Calculations on alpha-quartz SiO2 (P3221) (-2.4% biaxial strain in the (0001) plane) with non-SCC DFTB (tight binding) yield an E_strain of 3.525 meV per atom and a ⟨σ∥⟩ (tension positive) of -2.026 GPa. Calculations on Mn2Co2N (Cmmm) (+4.5% shear strain between [010] and [100]) with PET-OMat-S (machine-learned potential) yield an E_strain of 5.213 meV per atom and a σ_shear of 3.177 GPa. With DFT-LDA, we obtain for LaAgNi (P-6m2) (remark: doubtful: it includes the strain energy of another functional's geometry) a heat of formation of -0.1 eV per atom. With GGA-PBE, we obtain for ZrTiO4 (P21/m) (at 5 GPa) an atomic volume of 11 Å^3/atom. With SevenNet-l3i5 (machine-learned potential), we obtain for Ba2SrTi3O9 (Cmmm) (+1.2% uniaxial strain along [100]) an E_strain of 1.432 meV per atom and an applied uniaxial stress (σ > 0 for tension) of 2.966 GPa. With PBEsol+D3, we obtain for HgClI (P-4m2) (+3% shear strain between [100] and [001]) an electron band mass of 0.21 mₑ. With GGA-PBEsol, we obtain for ordered Al0.25Ga0.75N (Cm) (Cm order with 42% unlike pairs) an atomic volume of 11 Å^3/atom. Calculations on Cu2Tl2SSe3 (C2) with GGA-PBEsol (remark: doubtful: it includes the strain energy of another functional's geometry) yield a heat of formation of -0.2 eV per atom. With GGA-PBE, we obtain for MnNi3 (P4/mmm) (+1.6% uniaxial strain along [001], other dimensions held) a maximum spin magnetic moment on a single atom of 2.979 μB, an E_strain of 2.113 meV per atom and an applied uniaxial stress (σ > 0 for tension) of 3.751 GPa. In experiments on unstrained MnNi3 (Pm-3m), the ordered moment is 3.18 μB (for Mn, ordered alloy, average Mn moment). Calculations on T1-phase NaNbO3 with MS2 (remark: doubtful) yield an electron band mass of 0.45 mₑ. With r²SCAN, we obtain for TlLuTe2 (R-3m) a computed E_gap of 1.0 eV. With revPBE+D3(BJ), we obtain for a free-standing 2D crystal of AgP2BiSe6 (-1.5% biaxial strain in its plane) (remark: doubtful) a valence band maximum below the vacuum level of 5.6 eV. With GGA-PBEsol, we obtain for FePtNi2 (Pmma) (-1.2% uniaxial strain along [100]) an atomic volume of 12 Å^3/atom. Calculations on Zn3S2Se (P3m1) (+4.5% biaxial strain in the (0001) plane) with r²SCAN yield a relative change in the (0001) interplanar spacing of -2.589 %. With PBE0, we obtain for ZrTi3O8 (Cmmm) (+3% shear strain between [100] and [010]) a computed lowest direct bandgap of 4.529 eV. Calculations on rutile-type VF2 (+1% biaxial strain in the (001) plane) with GGA-PBEsol yield a computed E_gap of 0.5 eV. Calculations on layered perovskite K2NiF4 (+2.4% biaxial strain in the (001) plane) with PBEsol+U yield a total magnetic moment per atom of 0.3 μ_B/atom. With B3LYP, we obtain for Pb3CdTe4 (Imma) (-1.6% biaxial strain in the (100) plane) a computed lowest direct bandgap of 1.573 eV. With vdW-DF-cx, we obtain for ordered Si0.375Ge0.625 (P-43m) a computed E_gap of 0.2 eV. With GGA-PBE, we obtain for Ho2Fe14Ga3C2 (C2/m) an atomic volume of 13 Å^3/atom. Calculations on kotulskite (PdTe) (P6_3/mmc) with vdW-DF-C09 yield an atomic volume of 22 Å^3/atom. In experiments on it, the volume is 21.17 Å³/atom (diffraction). With SCAN, we obtain for Na4Br3Cl (Pm-3m) (-1% biaxial strain in the (001) plane) an atomic volume of 24 Å^3/atom. Calculations on beta-Pt2Si with GGA-PBE yield a D(E) averaged from about 0.2 eV below to about 0.2 eV above EF of 0.209 states/eV per atom. With r²SCAN, we obtain for RuWC2 (P3m1) a heat of formation of 0.5 eV per atom.